- NiCu [Pmmn, #59], biaxially strained by +1.5% in the (001) plane: DFT-PBEsol longest Ni–X distance (X = first-shell neighbor) 2.565 Å, strain perpendicular to the (001) plane -1.375 %
- Y5Bi3 [P63/mcm, #193]: WC (remark: doubtful: it includes the strain energy of another functional's geometry) formation energy from the elements -0.82 eV/atom
- BaSrHgBi2 [P3m1, #156]: PET-OMAD-S (machine-learned potential) elastic stiffness coefficient c44 20.25 GPa
- Fe4CoGeC2 [I4/mcm]: DFT-PBE average volume per atom 9.7 Å^3/atom
- ordered Si0.25Ge0.75 [R3m, #160]: DFT-PBE formation energy from the elements 0.02 eV/atom
- RuPtNiSi6 [P3m1, #156]: DFT (r2SCAN) density of states within about 0.2 eV of the Fermi energy 0.233 states/eV per atom
- K2AgI3 [P-3m1, #164]: DFT (LDA) formation energy from the elements -1.27 eV/atom
- VTiTaC3 [I4mm, #107], biaxially strained by +1.6% in the (001) plane: DFT (r2SCAN) density of states within about 0.2 eV of the Fermi energy 0.431 states/eV per atom
- Ba4Sb3 [I-43d, #220], keeping the Ba4Bi3 lattice: r²SCAN+rVV10 (remark: doubtful) density of states within about 0.4 eV of the Fermi energy 0.658 states/eV per atom
- ordered InP0.5Sb0.5 [R3m, #160], [1-100] axis strained uniaxially by +2.4%: SevenNet-l3i5 (machine-learned potential) strain energy Es 2.837 meV per atom, σ (uniaxial, tension positive) 1.206 GPa
- TiTaCSi [R3m, #160], under 6 GPa: DFT (r2SCAN) cell length a 3.037 Å, cell length c 19.72 Å, crystal density 8.504 g cm⁻³, mean nearest-neighbor separation 2.264 Å
- SnGeSi2O8 [Cmm2]: LDA (VWN) hole effective mass (harmonic mean over directions) 1.373 m0
- GeHf3O8 [P-4m2, #115]: HSE06@PBE calculated minimum direct energy gap 6.157 eV
- ZnV2O6 [C2, #5]: DFT-PBEsol (remark: doubtful) cell length a 9.896 Å, longest Zn–X distance (X = first-shell neighbor) 1.954 Å
- HfSn3O8 [P2/m], -1.2% biaxial strain in the (001) plane: PBE0@PBE calculated bandgap 4.23 eV
- KMgYN2 [P-4m2, #115], under 4 GPa: revPBE+SOC conduction-band effective mass 0.35 m0
- Pu2C3-type La2C3, [111] axis strained uniaxially by -0.5%: DFT-PBE minimum distance from C to its nearest neighbors 1.331 Å, longest C–X distance (X = first-shell neighbor) 1.331 Å
- InBP2 [P3m1, #156]: revPBE density of states within about 0.2 eV of the Fermi energy 0.080 states/eV per atom
- Sb2Te3 [R-3m, #166], uniaxial strain ∥ [11-20]: +1.5%, transverse dimensions constant: r²SCAN+D3(BJ) calculated bandgap 0.00 eV [measured: unstrained Sb2Te3 (rhombohedral, R-3m): band gap 0.3 eV]
- 2H-GaP: DFT-PBE lowest zone-centre optic mode frequency (negative when imaginary) 74.75 cm⁻¹
- W3ReFe8 [P3m1, #156]: SevenNet-0 (machine-learned potential) average volume per atom 12.0 Å^3/atom
- NiAs-type PtSn [P63/mmc, #194], [11-20] axis strained uniaxially by -1%: optB88-vdW (remark: without LO-TO splitting) highest Γ-point phonon frequency 170 cm⁻¹
- Li8SiO6 [P63cm, #185]: MACE-MPA-0 (machine-learned potential) formation energy from the elements -2.26 eV/atom
- LiF, [001] axis strained uniaxially by +0.5%: DFT (r2SCAN) average volume per atom 8.2 Å^3/atom [measured: unstrained LiF (Fm-3m): volume 8.17 Å³/atom (diffraction)]